Compound & Symmetry & Case & lab value & Functional & Remark & Result \\
\hline
SnGe$_3$Se$_3$Te & Pm & - & - & rev-vdW-DF2 & - & softest optical mode frequency at q = 0 (negative if unstable) 30.15 1/cm \\
HgLi$_8$ & I4/mmm & - & - & r2SCAN-L & - & optical reflectance for 589 nm light 86.84 %; real part of the complex refractive index at 589 nm 0.406; extinction coefficient at 589 nm 3.218; real part of the complex refractive index at 193 nm 0.592; extinction coefficient at 193 nm 0.863 \\
Ga$_3$Pt$_2$SrBa & Cm & - & - & DFT-r2SCAN & - & formation energy per atom -0.8 eV per atom \\
C6H6N2OS2 & P21 & - & - & HSE06+D3(BJ) & - & calculated direct gap E$_g$,dir 2.700 eV \\
InSiTe$_3$ & P$\bar{3}$1m & - & - & HSE06+D3(BJ) & - & optical absorption threshold at 10 per micron 1.847 eV; optical reflectance for 589 nm light 37.27 %; real part of the complex refractive index at 589 nm 3.905; extinction coefficient at 589 nm 0.917; real part of the complex refractive index at 193 nm 1.716; extinction coefficient at 193 nm 2.601 \\
Bi$_2$SnGaAl & P4/nmm & - & - & DFT-PBEsol & - & formation energy per atom 0.1 eV per atom \\
tetragonal SrSnO3 & I4/mcm & -3.6% uniaxial strain along [110] & unstrained SrSnO3 (Pnma): volume = 13.07 Å³/atom (diffraction) & DFT-r2SCAN & - & volume per atom 13 Å³/atom \\
SnFe$_3$ & P6$_3$/mmc & +1% equibiaxial strain in (10$\bar{1}$0) & SnFe3 (P63/mmc): net moment = 1.7 μB/atom (at 2 K, by SQUID magnetometry, on a single crystal) & TM & - & net magnetization 1.7 μ_B/atom \\
Cd2SnCuSe4 & Imm2 & - & - & rev-vdW-DF2 & - & volume per atom 24 Å³/atom \\
Ni$_4$Co$_3$ & R3 & - & - & MEAM (force field) & - & bulk modulus B 201 GPa \\
GaInPd$_2$ScLa & P2/m & - & - & PBEsol+DMFT & - & maximum long-time d-shell magnetic moment in the paramagnetic phase 0.001 Bohr magnetons; maximum short-time (τ = 0) d-shell moment 0.750 Bohr magnetons; mass enhancement factor 1.005 \\
Pb$_6$S$_2$SeTe$_3$ & C2/m & - & - & TM & - & calculated bandgap energy 0.7 eV \\
Rh5PtNi4 & P3m1 & -3.6% uniaxial strain along [0001] & - & DFT-HSE06 & doubtful: the cells may be in different spin or electronic states, so their differences needn't come from the stated change & net magnetization 1.0 μ_B/atom \\
Ta3W2Ru3 & Imm2 & - & - & PET-OMat-S (machine-learned potential) & - & softest optical mode frequency at q = 0 (negative if unstable) 36.80 1/cm \\
Zn$_5$NiTi$_2$ & I4/mmm & +1% (110) biaxial strain, out-of-plane dimension fixed & - & DFT-r2SCAN & - & calculated bandgap energy 0.0 eV \\
chalcopyrite GaAgTe$_2$ & - & - & band gap = 1.32 eV (chalcopyrite, 298 K, direct) & DFT-r2SCAN & - & calculated direct gap E$_g$,dir 0.716 eV \\
CdHg2ZnTe4 & I-4 & - & - & DFT-r2SCAN & - & hole effective mass (harmonic mean over directions) 0.091 m₀ \\
KRb2As & P63/mmc & (0001) biaxial strain, ε = +0.5% & - & DFT-PBEsol & - & density of electronic states g(E) within roughly 0.2 eV on either side of the Fermi level 0.625 states/eV per atom; energy relative to the unstrained structure 0.170 meV atom⁻¹; half-trace of the in-plane stress tensor (compression negative) 0.153 GPa \\
AgCuCo$_6$ & Pmm2 & at 10 GPa & - & DFT-HSE06 & doubtful: the cells may be in different spin or electronic states, so their differences needn't come from the stated change & density of electronic states g(E) within roughly 0.2 eV on either side of the Fermi level 0.300 states/eV per atom; spin polarization around the Fermi energy -25.01 %; largest single-site spin moment (m$_{max}$) 2.067 Bohr magnetons \\
NiPt$_4$Fe$_5$ & P4/mmm & +0.75% [001] uniaxial strain & - & DFT-PBEsol & - & average strain perpendicular to the loading direction -0.224 % \\
Ta$_2$HfSiC$_4$ & R3m & - & - & SevenNet-l3i5 (machine-learned potential) & - & formation energy per atom -0.4 eV per atom \\
GeSb$_4$S$_7$ & P$\bar{3}$m1 & +0.75% equibiaxial strain in (0001) & - & DFT-HSE06 & - & calculated direct gap E$_g$,dir 0.777 eV \\
BiInAu$_2$ & P4/mmm & - & - & HSEsol & - & elastic tensor component C$_{11}$ 98.27 GPa; elastic tensor component C$_{12}$ 101.2 GPa; elastic tensor component C$_{13}$ 39.04 GPa; elastic tensor component C$_{33}$ 159.4 GPa; elastic tensor component C$_{44}$ -0.86 GPa \\
Ca2ScAuS6 & Fm-3m & - & - & DFT-HSE06 & - & density of electronic states g(E) within roughly 0.2 eV on either side of the Fermi level 0.233 states/eV per atom \\
Mg$_2$SiGeO$_6$ & P1 & -0.75% [001] uniaxial strain & - & DFT-r2SCAN & doubtful & hole effective mass (harmonic mean over directions) 1.676 m₀ \\
MgSe$_2$ & R$\bar{3}$m & - & - & DFT-PBEsol & - & volume per atom 25 Å³/atom \\
MgSr$_2$Cl$_6$ & C2/m & - & - & r2SCAN+D3(BJ) & - & calculated bandgap energy 5.1 eV \\
AuTiB & P$\bar{3}$m1 & - & - & DFT-HSE06 & - & density of electronic states g(E) within roughly 0.2 eV on either side of the Fermi level 0.265 states/eV per atom \\
ScHfPd4Si2 & Amm2 & - & - & DFT-PBEsol & - & formation energy per atom -0.9 eV per atom \\
K3AuSn4 & Pmmn & - & - & DFT-HSE06 & - & volume per atom 37 Å³/atom \\
Cu$_3$Pt & Pmm2 & - & - & PET-OMat-S (machine-learned potential) & - & volume per atom 13 Å³/atom \\
IrNiCu9Al & P3m1 & - & - & rev-vdW-DF2 & - & density of electronic states g(E) within roughly 0.4 eV on either side of the Fermi level 0.510 states/eV per atom \\